| formula | symmetry | system | method | remark | calculated min. direct gap [eV] | expt. |
|---|---|---|---|---|---|---|
| wurtzite AlN | P63mc | - | GW (G₀W₀@LDA) | - | 5.689 | band gap 6.02 eV |
| cubic AlP | - | +2.4% biaxial strain in the (110) plane, other dimensions held | TPSS | - | 2.964 | unstrained AlP (cubic, F-43m): smallest direct gap 3.6 eV (4.2 K, at Γ point) |
| TiS2 | I-42d | at 1.5 GPa | GFN1-xTB (tight binding) | doubtful: it relaxed to a cell whose proportions differ from the given one's by over 8% | 1.317 | - |
| InPS4 | I-4 | +2% biaxial strain in the (001) plane, other dimensions held | GLLB-SC | - | 4.165 | unstrained InPS4 (I-4): band gap 3.44 eV |
| GeO2 | P6222 | at 6 GPa | HSEsol | - | 5.675 | GeO2 (rutile, P42/mnm) at ambient pressure: band gap 4.68 eV (10 K, optical absorption) |
| AlBN2 | P3m1 | -4.5% biaxial strain in the (0001) plane | hybrid DFT (HSE06) | - | 6.224 | - |
| CuAlTe2 | P3m1 | - | PBE0 | - | 0.512 | CuAlTe2 (I-42d): band gap 2.06 eV |
| PbCaTi2O6 | I-42m | - | hybrid DFT (HSE06) | - | 3.151 | - |